DFT results

* trigonal InGa3Se4 in #156, carriers: holes: a thermal average over PBEsol's bands (fitted to HSE06's, with spin-orbit coupling) holes' conductivity mass on HSE06's bands 0.420 mₑ
* Na2ScIn3Te6 in R-3m, spin-orbit: if heavy: the Boltzmann equation for a metal (r2SCAN, scaled by Ziman's formula, with PBEsol's spin-orbit correction) phonon-limited resistivity at 77 K by Ziman's formula in r2SCAN, with any correction for spin-orbit coupling 13.71 μΩ cm
* cubic ZnBe3Se4 in #215, carriers: holes: a model fitted to full electron-phonon transport (PBEsol, on bands fitted to HSE06's, with spin-orbit coupling) best power factor with holes, as a mean over directions, by a model fitted to full matrix elements 14 μW/(cm K²)
* orthorhombic La2HfO5 in #62: HSE06 calculated least direct gap 5.63 eV, calculated band gap with spin-orbit coupling 5.58 eV, density 6.82 g/cm³, energy above competing phases 25 meV/atom
* cubic Al4SbAs3 in #215: G0W0 with spin-orbit coupling calculated band gap 1.6 eV
* tetragonal TiVTc4(203) slab in #123: PBEsol surface energy 3.2 J/m²
* tetragonal PbTiO3 in #91: HSE06 volume 12 Å³ per atom [observed: PbTiO3 (P4mm): volume = 12.63 Å³/atom (diffraction)]
* Tl3GeTe3 in R-3, temperature: 300: Boltzmann equation in r2SCAN+rVV10 mean lattice thermal conductivity at 300 K by the Boltzmann equation in r2SCAN 0.25 W/(m K), lattice thermal conductivity in its worst direction at 300 K by the Boltzmann equation in r2SCAN 0.24 W/(m K), ratio of the best direction's lattice thermal conductivity to the worst's at 300 K by the Boltzmann equation in r2SCAN 1.09, mean width of the phonons, as a share of their frequency, at 300 K by the Boltzmann equation in r2SCAN 7.29 %, share of the lattice thermal conductivity that is tunnelling between modes at 300 K by the Boltzmann equation in r2SCAN 40.08 %
* cubic BaNiO3(111) slab in #201, NSP calculation: r2SCAN ionization potential 2.9 eV
* cubic Zn8Se7S in #216: r2SCANh volume 22 Å³ per atom
* orthorhombic Mg2VO3 in #71, temperature: 300, grain: 20: Boltzmann equation in the hybrid HSE06 (remark: without scattering by spins) mean lattice thermal conductivity at 300 K by the Boltzmann equation in HSE06 32.96 W/(m K), lattice thermal conductivity in its worst direction at 300 K by the Boltzmann equation in HSE06 29.56 W/(m K), ratio of the best direction's lattice thermal conductivity to the worst's at 300 K by the Boltzmann equation in HSE06 1.24, mean lattice thermal conductivity in HSE06 at 300 K in grains of 20 nm 10.7 W/(m K)
* rhombohedral KBa3Bi3SnO12 in #166: r2SCAN+rVV10 least plasma energy over polarisations 2.08 eV, ratio of the second-greatest to the greatest of the three principal plasma energies 0.78, share of sunlight that a flat surface absorbs 70 %, transmittance of daylight through a film 200 nm thick 16 %, plasmonic quality −ε1/ε2 at 555 nm 0.00, reflectance at 555 nm 10 %
* orthorhombic Mg5Pd5Sb(010) slab in #25: r2SCAN+rVV10 surface energy 1.2 J/m²
* cubic Au3Hg in #221: PBEsol density 18.47 g/cm³, energy above competing phases 25 meV/atom, states at Fermi level 0.31 per eV per atom
* tetragonal CsZn2P2 in #139, spin-orbit: if heavy: r2SCAN phonon-limited resistivity at 300 K along the best direction 23.54 μΩ cm, ratio of the highest to the lowest resistivity by direction 7.90, phonon-limited resistivity at 77 K by Ziman's formula in r2SCAN, with any correction for spin-orbit coupling 5.50 μΩ cm, rise of the phonon-limited resistivity with temperature at 300 K in r2SCAN, with any correction for spin-orbit coupling 0.362 % per K, Drude lifetime of the electrons at 300 K in r2SCAN, with any correction for spin-orbit coupling 13.4 fs, plasma energy in r2SCAN, with any correction for spin-orbit coupling 3.32 eV
* C15 GdCo2: r2SCAN, at 300 K with vibrations volume at 300 K with vibrations by r2SCAN 15.86 Å³ per atom
* triclinic TlH2PO4 in #2: r2SCAN+rVV10 shear modulus 11 GPa, Young's modulus 30 GPa
* γ-In2Se3: HSE06 with spin-orbit coupling where it matters, over all directions mean electron mass 0.16 electron masses [observed: In2Se3 (phase not stated): electron mass = 0.24 m_e]
* tetragonal Lu6RhN4 in #139: r2SCAN energy of formation -1.7 eV per atom
* orthorhombic LaSc2O4 in #63: r2SCAN density 5.46 g/cm³, cohesive energy 6.93 eV/atom, states at Fermi level 0.196 per eV per atom
* Cd3ZnSe4 in P-43m: phonons at Γ and the response to a field (r2SCAN+rVV10) static permittivity, as AMSET was given it 9.8, polar phonon's effective energy 26 meV
* chalcopyrite CuGaTe2 in I-42d, carriers: holes: PBEsol, with HSE06's band energies acoustic phonons' share of the holes' resistance, to the nearest 5% 10 %, holes' density-of-states mass on HSE06's bands 0.40 mₑ
* rhombohedral KMgBr3 in #148: r2SCAN volume 32 Å³ per atom
* tetragonal Ti8CN4 in #115: r2SCAN+DMFT at 600 K with no U on the anions weight of the conductivity under 0.5 eV by DMFT, as a share of the bands' 95 %, daylight transmittance of a 10 nm film by DMFT 27 %, solar absorptance of a metal's flat surface by DMFT 44 %, absorption coefficient at 633 nm by DMFT 60.8 per μm, reflectance at 633 nm by DMFT 53 %, paramagnet's gap in DMFT's optics 0.0 eV
* tetragonal Pd5BH4 in #87: r2SCAN shear modulus 30 GPa, Young's modulus 83 GPa
* trigonal Be23CrO24 in #156: r2SCAN+U density 3.13 g/cm³, energy above competing phases 82 meV/atom
* PbZnO2 in Ima2: HSE06 net moment 0.0 μB per atom
* monoclinic Cd2AsBr in #10: r2SCAN+rVV10 density 5.52 g/cm³, cohesive energy 2.27 eV/atom
* rhombohedral HfTiSn2O6 in #160: r2SCAN shear modulus 45 GPa, Young's modulus 122 GPa
* triclinic Zn11SiSb10 in #1: r2SCAN energy above competing phases 43 meV/atom
* HfSnS3 in Cmc21, (041) surface: r2SCAN+rVV10 surface energy 0.4 J/m²
* orthorhombic FeCo2Si6(170) slab in #63, NSP calculation: r2SCAN surface energy 1.8 J/m²